Simulation summary

Task: estimate the optB86b-vdW result for TiVRu$_2$Si$_4$ (P4/mmm) (on the lattice of TiVNi2Si4).
Answer: density of states within about 0.2 eV of the Fermi level 0.725 states/eV per atom, spin polarisation near the Fermi level 8.34 % and largest spin moment on one atom 0.512 μB

Q: What does DFT-PBEsol give for In$_4$SnO$_8$ (C2/m) (-0.8% uniaxial strain along [001]) (remark: doubtful: the cell may not be fully relaxed)?
A: The volume is 14 Å³/atom.

Q: What does DFT-r2SCAN give for Rb$_3$BiF$_6$ (R3)?
A: The volume is 22 Å³/atom.

Task: estimate the LAK result for TiMoSiC3 (P3m1).
Answer: density of states within about 0.4 eV of the Fermi level 0.193 states/eV per atom

Q: What does DFT-r2SCAN give for MgPbSn$_2$Te$_4$ (P2/m) (+4.5% biaxial strain in the (001) plane)?
A: The longest distance from Pb to its first shell of neighbours is 3.248 Å and the strain normal to the (001) plane is -4.352 %.

Q: What does DFT-r2SCAN give for BeSnPAs (I2$_1$2$_1$2$_1$)?
A: The volume is 21 Å³/atom.

Q: What does MACE-MPA-0+D3(BJ) (machine-learned potential) give for Bi3AsS2Se4 (Cm)?
A: The lowest optical phonon at the zone centre (negative if imaginary) is -25.49 cm⁻¹.

In the lab, VNi3 (I4/mmm) shows a volume of 11.14 Å³/atom (diffraction).
Q: What does HSEsol give for D022 VNi3 (I4/mmm)?
A: The volume is 10 Å³/atom.

Task: estimate the Stillinger-Weber (force field) result for Cd$_4$ZnSeTe$_4$ (R3m).
Answer: lowest optical phonon at the zone centre (negative if imaginary) 30.35 cm⁻¹

Q: What does SCAN+rVV10 give for Cs$_4$CuAg$_3$Po$_4$ (I$\bar{4}$2m) (remark: doubtful: it includes the strain energy of another functional's geometry)?
A: The energy of mixing from CsAgPo and CsCuPo in the P4/nmm structure is 5.544 meV/atom.

Q: What does HISS give for Zr$_2$InAl (P4/mmm) (+1% biaxial strain in the (100) plane, other dimensions held)?
A: The computed band gap is 0.0 eV.

Task: estimate the DFT-r2SCAN result for SrCuAsF (P4/nmm) (+1.12% shear strain between [100] and [001]).
Answer: mean distance to the nearest neighbour 2.451 Å, shortest distance from As to its first shell of neighbours 2.427 Å and longest distance from As to its first shell of neighbours 2.431 Å

Task: estimate the PET-OMat-S (machine-learned potential) result for ZrTiPt (P4/nmm).
Answer: lowest optical phonon at the zone centre (negative if imaginary) 68.57 cm⁻¹

Q: What does r²SCAN+D3(BJ)-ATM give for Cu$_2$InAlSeS$_3$ (P1)?
A: The hole mass (harmonic mean over directions) is 0.549 m_e and the energy of mixing from Cu2InAlS4 and Cu2InAlSe4 in the I-4 structure is 3.556 meV/atom.

Task: estimate the BLYP result for Ni$_4$GaAlSn$_2$ (Pmmm) (remark: doubtful: it includes the strain energy of another functional's geometry).
Answer: energy of formation 0.0 eV/atom

Q: What does DFT-r2SCAN give for Cs$_2$AuAs (Cmcm) (at 6 GPa)?
A: The lattice constant a is 10.46 Å, the lattice constant b is 7.579 Å, the lattice constant c is 6.081 Å, the density is 7.413 g/cm³, the mean distance to the nearest neighbour is 2.979 Å and the shortest distance from As to its first shell of neighbours is 2.478 Å.

Q: What does DFT-r2SCAN give for SrCuO$_6$I (P312) (+1.5% uniaxial strain along [1-100]) (remark: doubtful: two programs disagree under PBEsol)?
A: The net moment is 0.2 μB/atom.

Q: What does DFT-PBEsol give for magnesium germanium nitride (R$\bar{3}$m)?
A: The long-wavelength refractive index (mean over directions) is 2.495 and the birefringence (extraordinary less ordinary index) is -0.207.

Task: estimate the DFT-r2SCAN result for Y4AsTe3 (Cmmm) (remark: without LO-TO splitting).
Answer: top optical phonon 213 cm-1

Task: estimate the DFT-HSE06 result for Pb3SnO6 (R-3) (at 1.5 GPa).
Answer: lowest optical phonon at the zone centre (negative if imaginary) 61.39 cm⁻¹

Q: What does DFT-r2SCAN give for MgPd$_2$Cd$_3$ (P6/mmm) (on the lattice of MgPd2Zn3)?
A: The mean distance to the nearest neighbour is 2.625 Å and the mean distance from the Cd site to its 8 nearest neighbours is 2.569 Å.

Task: estimate the PET-MAD-S 1.6 (machine-learned potential) result for MgCd2HgSe4 (I-42m) (-2.4% biaxial strain in the (001) plane).
Answer: volume 28 Å³/atom

Q: What does PET-OMat-S (machine-learned potential) give for RhPtGe (F-43m)?
A: The energy of formation is -0.5 eV/atom.

Task: estimate the r²SCAN+SOC result for Zr2Al (I4/mcm).
Answer: volume 21 Å³/atom

Task: estimate the TASK result for BeCdGe$_2$P$_4$ (I$\bar{4}$).
Answer: computed band gap 1.6 eV

Q: What does SevenNet-0 (machine-learned potential) give for titanium(IV) fluoride (Fdd2)?
A: The volume is 14 Å³/atom.

Task: estimate the BLYP result for BaSrAgBi (F$\bar{4}$3m) (at 2 GPa).
Answer: lowest optical phonon at the zone centre (negative if imaginary) 57.21 cm⁻¹

Task: estimate the MACE-MPA-0 (machine-learned potential) result for Sr$_2$MgIn$_3$ (Cm).
Answer: shear modulus (Hill average) 18.62 GPa, Young's modulus (Hill average) 46.09 GPa, Poisson's ratio (Hill average) 0.237, longitudinal speed of sound in a polycrystal 3.300 km/s, transverse speed of sound in a polycrystal 1.937 km/s and elastic Debye temperature 205.0 K

Task: estimate the PET-OMat-S (machine-learned potential) result for HgV2O6 (C2/m).
Answer: lowest optical phonon at the zone centre (negative if imaginary) 65.23 cm⁻¹

Task: estimate the PET-OMAD-S (machine-learned potential) result for Hf6ScInN2 (Amm2).
Answer: bulk modulus 120 GPa

Task: estimate the PET-OMat-S (machine-learned potential) result for CePdBi (P6$_3$/mmc) (on the lattice of CePdSb).
Answer: lowest optical phonon at the zone centre (negative if imaginary) -49.19 cm⁻¹

Q: What does DFT-r2SCAN give for AuInS$_2$ (P4$_2$/m)?
A: The volume is 30 Å³/atom.